When AlCuAg$_2$ (P4/mmm, No. 123) (at 8 gigapascals) is calculated with PBE+D3(BJ), the calculated VBM–CBM gap is 0.00 eV.

When TiSiO4 (Cmmm) (+1.6% uniaxial strain along [100]) is calculated with HSE06, the calculated VBM–CBM gap is 2.66 eV.

When cotunnite-type calcium hydride (Pnma, No. 62) (-2.4% equibiaxial strain in (010), other strain components zero) is calculated with PBE+D3(BJ), the calculated VBM–CBM gap is 2.93 eV.

We ran HSE06@PBE on monoclinic aluminum niobate (uniaxial strain ε = +0.5% along [100]) and found that its calculated VBM–CBM gap is 5.65 eV.

We ran PBE on ordered SrZr$_{0.5}$Ti$_{0.5}$O$_3$ (I4/m, No. 87) and found that its calculated VBM–CBM gap is 2.75 eV.

We ran PBEsol on ReBiO4 (Cmcm) and found that its calculated VBM–CBM gap is 0.00 eV.

We ran PBE on ScTaO$_4$ (scandium tantalate) (Pc, No. 7) (-1% (010) biaxial strain) and found that its calculated VBM–CBM gap is 3.10 eV.

We ran PBEsol on PtIn (Pm-3m, No. 221) and found that its calculated VBM–CBM gap is 0.00 eV.

When PbTiO$_3$ (lead titanate) (Pm-3m, No. 221) (at 5 gigapascals) is calculated with rVV10, the calculated VBM–CBM gap is 1.59 eV.

When ordered AlAs$_{0.625}$Sb$_{0.375}$ (Cm, No. 8) (lattice fixed to that of Ga$_8$As$_5$Sb$_3$) is calculated with HSEsol, the calculated VBM–CBM gap is 1.29 eV.

When BN (boron nitride) (P-6m2, No. 187) is calculated with GW (G0W0@PBE), the calculated VBM–CBM gap is 6.01 eV. In experiments on it, the optical gap is 6.04 eV (deep-UV cryogenic micro-photoluminescence of the exciton).

We ran PBEsol on Sc3GaN4 (C2/m) and found that its calculated VBM–CBM gap is 0.51 eV.